Computed values

| Formula | Symmetry | Method | Remark | E_form [eV/atom] | measured |
|---|---|---|---|---|---|
| rhombohedral In7P2As3Sb2 | R3m | AM05 | doubtful: it includes the strain energy of another functional's geometry | -0.16 | - |
| hexagonal ZrTe2 | P63/mmc | r2SCAN meta-GGA | doubtful: it includes the strain energy of another functional's geometry | -0.95 | ZrTe2 (P-3m1): formation enthalpy -294.1 kJ/mol (powder, 298.15 K, fluorine combustion calorimetry) |
| rhombohedral Au3AsSe3 | R3c | LAK | doubtful: it includes the strain energy of another functional's geometry | -0.17 | - |
| trigonal HfZr2C2 | P3m1 | r²SCAN-L | doubtful: it includes the strain energy of another functional's geometry | -0.82 | - |
| tetragonal SrAgGa3 | I4mm | PET-OMat-S (machine-learned potential) | - | -0.37 | - |
| cubic CoCu | Pm-3m | RPA@PBEsol | doubtful: it includes the strain energy of another functional's geometry | 0.25 | - |
| monoclinic Co2NiCu3Sn2 | Pm | SevenNet-0 (machine-learned potential) | - | 0.00 | - |
| monoclinic C18H10Br2O2S2 | P21/c | rVV10 | - | -0.17 | - |